First-principles data

compound	space group	case	measured	theory	remark	highest phonon wavenumber at q = 0 (without LO–TO splitting) [cm-1]
YSc2In2N5	Imm2	-2% biaxial strain in the (001) plane	-	LDA	without LO-TO splitting	618
La2ZnSiO6	P4/mmm, tetragonal	-	-	PBEsol	without LO-TO splitting	891
BaSrZr2O6	Amm2	-	-	PBEsol	without LO-TO splitting	752
ordered Si0.5Ge0.5	I-4m2, tetragonal	-2.4% (001) biaxial strain, out-of-plane dimension fixed	Si0.5Ge0.5 (diamond-type random alloy, Fd-3m): highest zone-centre phonon = 490 cm⁻¹ (film, 300 K, Raman scattering)	Tersoff (force field)	without LO-TO splitting	542
Sr2HfSiO6	Fm-3m, cubic	-	-	r2SCAN	without LO-TO splitting	863
Li2AuGa	F-43m, cubic	-	-	PBE	without LO-TO splitting	382
zinc-blende InAs	F-43m	+2.4% biaxial strain in the (111) plane	unstrained InAs (F-43m): highest zone-centre phonon = 216.3 cm⁻¹ (Raman line scan)	PBEsol	without LO-TO splitting	205
CoNiSi2	P4/mmm, tetragonal	(100) plane strained biaxially by -3.6%	-	PET-OMat-S (machine-learned potential)	without LO-TO splitting	379
CuBiTe2	R3m	-	-	LDA	without LO-TO splitting	205
Co2PtNiSi4	Pm, monoclinic	-	-	GFN1-xTB (tight binding)	doubtful: it relaxed to a cell whose proportions differ from the given one's by over 8%; without LO-TO splitting	405
CuPt-ordered GaP0.5As0.5	R3m, rhombohedral	(11-20) plane strained biaxially by +1.5%	-	PET-OMat-S (machine-learned potential)	without LO-TO splitting	325
SrPbTi2O6	P4mm, tetragonal	-	-	SevenNet-l3i5+D3(BJ) (machine-learned potential)	without LO-TO splitting	758
GeSi7	Pmm2	at 2 GPa	-	Tersoff (force field)	without LO-TO splitting	546
NbPt3	Pm-3m	-	-	MACE-MPA-0 (machine-learned potential)	without LO-TO splitting	146
Ti2NbN3	P-3m1	-	-	PBE	without LO-TO splitting	576
Ga6P4SbAs	Pm, monoclinic	-	-	PET-MAD-S 1.6+D3(BJ) (machine-learned potential)	without LO-TO splitting	372